DFT results

vdW-DF run on orthorhombic tin(II) oxide (SnO) [Pca21, no. 29], 2D sheet, 1 layer finished: theoretical band gap = 2.88 eV; vs experiment: SnO (P4/nmm): optical gap 4.2 eV (nanostructure, 1 layer, electron energy-loss onset)
PBEsol run on Tl2HSBr, (100) film, about 12 Å thick (on the ordered crystal's own axes) finished: CBM depth below vacuum = 3.03 eV
HSE06 run on monoclinic Pb11AlMg3S15 [Cm, no. 8] finished: theoretical largest energy gap near the Fermi level = 0.980 eV, theoretical highest occupied to lowest unoccupied eigenvalue gap = 0.000 eV
HSE06 run on NiAgCu4 [P-3m1], (10-10) surface, 6.7 Å film finished: vacuum work function = 4.32 eV
MS-PBEl run on monoclinic Ag2Au2Mg3 [C2/m, no. 12], In_Mg (next to 2 Ag, 6 Au and 6 Mg), 1 in 12 finished: density of electronic states g(E) within roughly 0.4 eV on either side of the Fermi level = 0.271 states/eV per atom
LDA run on orthorhombic Al5GaAs6 [C222, no. 21], Cd_Al (site 1 of 3), 1 in 10 finished: theoretical largest energy gap near the Fermi level = 1.176 eV, theoretical highest occupied to lowest unoccupied eigenvalue gap = 0.000 eV
r2SCAN run on monoclinic Ni3RhGe4 [Pm, no. 6], neutral V_Ni (site 1 of 3), 32-atom cell, from the pure elements finished: energy of formation = 1.45 eV
HSE06 run on PtSe [P42/m], (101) surface, 9.6 Å film finished: valence band maximum below the vacuum level = 5.75 eV
PBEsol run on hexagonal VNb2TaN4 [P-6m2, no. 187], (11-20) face, 4.3 Å film finished: density of electronic states g(E) within roughly 0.2 eV on either side of the Fermi level = 0.777 states/eV per atom
v2-sregTM run on cubic AlRuVTa [F-43m, no. 216], (110) face, 8.7 Å film finished: vacuum work function = 4.68 eV
r2SCAN run on monoclinic HfBa2Te4 [P21/m, no. 11], vanadium incorporated on the Hf sublattice, 1 in 4 finished: net spin magnetization integrated over the cell = 1 μB, highest spin magnetic moment among all atomic sites = 1.239 μB
HSE06 run on TiNbPd14 [Cmmm] finished: cell volume per atom = 15.0 Å^3/atom
r2SCAN+D3(BJ) run on rhombohedral indium(II) selenide, Ca_In (site 1 of 2), 1 in 14 finished: cell parameter a = 4.037 Å, average of the 4 shortest interatomic distances from the doping site = 2.884 Å, volume change per atom = 0.302 %
HSE06 run on cubic SnPdScLi [F-43m, no. 216] finished: theoretical band gap = 0.60 eV
PET-OMat-S (machine-learned potential) run on AuInSb [F-43m] finished: cell volume per atom = 26.1 Å^3/atom
PET-MAD-S 1.6 (machine-learned potential) run on Sc3Ga3Al2N8 [P-4], neutral Li interstitial, 32-atom cell, from the pure elements finished: energy of formation = -0.36 eV
HSE06 run on CoPtSe4, neutral Co vacancy in a sheet, 36-atom cell finished: density of electronic states g(E) within roughly 0.4 eV on either side of the Fermi level = 0.261 states/eV per atom
r2SCAN+rVV10 run on trigonal SrSbAsO6 [P312, no. 149], (11-20) face, 7.7 Å film finished: valence band maximum below the vacuum level = 7.41 eV
HISS+SOC run on monoclinic ordered HfS1.5Se0.5 [Pm, no. 6] finished: theoretical band gap = 1.83 eV
PBEsol run on tetragonal OsYRa2O6 [I4/mmm, no. 139], neutral V_Ra, 40-atom cell, from the pure elements (remark: not the ground state) finished: energy of formation = 5.04 eV
optB88-vdW run on orthorhombic Co3FeGe [Cmcm, no. 63], (001) face, 4.0 Å film (remark: doubtful) finished: spin polarization ratio near the Fermi energy = -54.03 %
SevenNet-l3i5+D3(BJ) (machine-learned potential) run on tetragonal AuAgCs10O4Te2 [I4/mmm, no. 139] finished: maximum phonon frequency at Γ (simulation cell) = 554.6 cm^-1, enthalpy of mixing ΔH_mix from the P4/mmm end members Cs5AgO2Te and Cs5AuO2Te = 0.434 meV/atom
SCAN+rVV10 run on trigonal Nb4Hf2CN5 [P3m1, no. 156], neutral V_Hf (next to 3 C and 3 N), 48-atom cell, from the pure elements (remark: doubtful: it includes the strain energy of another functional's geometry) finished: energy of formation = 4.49 eV
HSE06 run on orthorhombic ZnCu2SiS2Se2 [Fmm2, no. 42], Ga_Si, 1 in 4 finished: theoretical largest energy gap near the Fermi level = 1.865 eV, theoretical highest occupied to lowest unoccupied eigenvalue gap = 0.000 eV
PBEsol+SOC run on PdNiCu2 [R-3m], (11-20) surface, 3.9 Å film finished: surface formation energy = 2.04 J/m²
MACE-MPA-0 (machine-learned potential) run on monoclinic ordered Ga0.2Al0.8As0.4Sb0.6 [Cm, no. 8] finished: B_0 = 58 GPa
HSE06 run on tetragonal AlBN2 [P-4m2, no. 115], (100) face, 4.2 Å film finished: theoretical smallest direct gap = 2.420 eV
r2SCAN run on Fr2LiAlF6 [P-3m1] finished: cell parameter a = 6.341 Å, lattice parameter c = 4.992 Å
r2SCAN+rVV10 run on hexagonal Fe3As [P63/mmc, no. 194], (0001) face, 4.2 Å film finished: vacuum work function = 4.52 eV
SOGGA run on Cr [Pm-3n], Ta substituting for Cr (14-fold site), 1 in 32 (remark: doubtful: it includes the strain energy of another functional's geometry) finished: ΔE_sub = 0.61 eV
r2SCAN run on hexagonal Cu3Pd3Cr [P63/m, no. 176] (remark: not the ground state) finished: isotropic aggregate V_S = 2.175 km/s, elastic-constant Debye temperature T_D = 306.1 K
vdW-DF-C09 run on tetragonal silicon(IV) oxide (SiO2) [I41/amd, no. 141], N_O (site 1 of 3), 3.12% N finished: theoretical largest energy gap near the Fermi level = 4.827 eV, theoretical highest occupied to lowest unoccupied eigenvalue gap = 0.468 eV; vs experiment: undoped SiO2 (phase not stated): band gap 9.2 eV